rhombohedral KAg2Cu3P2 in R-3m, no. 166 / DFT-r2SCAN / mean atomic volume: 18.9 Å³ per atom
Na2Pd3O4 in Immm, -1% uniaxial strain along [001] / DFT-r2SCAN / ΔE vs. the undeformed cell: 0.444 meV atom⁻¹ / longitudinal stress in uniaxial tension (+) or compression (−): -1.163 GPa
gamma-CuBr in F-43m, at 1 GPa / MS0 / mean atomic volume: 22.1 Å³ per atom [expt.: CuBr (F-43m) at ambient pressure: volume 23.03 Å³/atom (diffraction)]
orthorhombic SrScPO in Pmc2_1, no. 26 / DFT-PBEsol / mean high-frequency relative permittivity: 6.318 / long-wavelength refractive index n_∞ averaged over polarisation directions: 2.514
ZrIr5P in P4/mmm / DFT-PBEsol / E_form: -0.60 eV/atom
hexagonal KBeSb in P6_3/mmc, no. 194 / PET-OMAD-S+D3(BJ) (machine-learned potential) / Hill shear modulus: 29.59 GPa / isotropic Young's modulus in the Voigt–Reuss–Hill (VRH) scheme: 72.31 GPa / elastic constant C11: 109.7 GPa / elastic constant C12: 23.80 GPa / elastic constant C13: 20.87 GPa / elastic constant C33: 57.73 GPa
rhombohedral ZnAl4As4Se in R3m, no. 160 / DFT-PBEsol / calculated minimum vertical band gap: 1.484 eV
α-PbO2 in Pbcn / DFT (LDA) / mean atomic volume: 13.3 Å³ per atom [expt.: volume 13.49 Å³/atom (diffraction)]
cubic Mg6ZnGa in Pm-3, no. 200 / N12-SX / N(E) within ~0.2 eV of E_F: 0.266 states/eV per atom
rhombohedral CsGaS2 in R-3m, no. 166, on the lattice of CsScS2 / DD-PBE0 / calculated minimum vertical band gap: 2.421 eV
trigonal Sr3Ag2Zn2P4 in P-3m1, no. 164 / rMS-RPBEl (remark: doubtful: it includes the strain energy of another functional's geometry) / E_form: -0.68 eV/atom
tetragonal Ga4SnSb2Se in I-42m, no. 121 / SevenNet-l3i5+D3(BJ) (machine-learned potential) / softest optical mode frequency at q = 0 (negative if unstable): 50.22 1/cm